DFT results

Calculations on WAl [P4/nmm] with MS1 yield a V/N of 15.3 A^3/atom.
Calculations on Ca4Cu4SbAs3 [I4mm] with PET-OMat-S (machine-learned potential) yield a V/N of 20.6 A^3/atom.
With HSE12, we obtain for Ta4AgPd5 [Cmmm] a V/N of 16.1 A^3/atom.
Calculations on CaMn2Bi2 [I4/mmm] (at 0.5 GPa) with SevenNet-0 (machine-learned potential) yield a V/N of 23.6 A^3/atom.
With HSE06, we obtain for TiNb2Mo [F-43m] a V/N of 16.7 A^3/atom.
Calculations on CsInBr3 [Imm2] with SevenNet-0 (machine-learned potential) yield a V/N of 48.4 A^3/atom.
With HSE06, we obtain for SrAgIn [Imm2] (-2.25% biaxial strain in the (001) plane) a V/N of 27.5 A^3/atom.
With r2SCAN, we obtain for chalcopyrite CuBSe2 [I-42d] (+1.5% biaxial strain in the (001) plane) a V/N of 17.1 A^3/atom.
With WC, we obtain for cubic RbMgCl3 a V/N of 25.2 A^3/atom. Experimentally, RbMgCl3 (P63/mmc) has a volume of 25.54 Å³/atom (diffraction).
Calculations on post-perovskite MgGeO3 (+1% biaxial strain in the (010) plane) with PET-MAD-S 1.6+D3(BJ) (machine-learned potential) yield a V/N of 9.2 A^3/atom. In experiments on unstrained MgGeO3 (C2/c), the volume is 10.88 Å³/atom (293 K, diffraction).
With vdW-DF-cx, we obtain for KCuH2 [C2/m] a V/N of 15.4 A^3/atom.
Calculations on Ag2GeTe2S [Cmc2_1] with MACE-MPA-0 (machine-learned potential) yield a V/N of 29.0 A^3/atom.
With SCAN+rVV10, we obtain for TiSn2Se6 [C2/m] a V/N of 25.3 A^3/atom.
Calculations on Ba2Er2O5 [C2/m] with MACE-MPA-0 (machine-learned potential) yield a V/N of 17.5 A^3/atom.
With MS0, we obtain for NbRhGe [F-43m] (+1% uniaxial strain along [110]) a V/N of 17.3 A^3/atom.
With HSE06, we obtain for CuLi [Pm-3m] a V/N of 13.1 A^3/atom.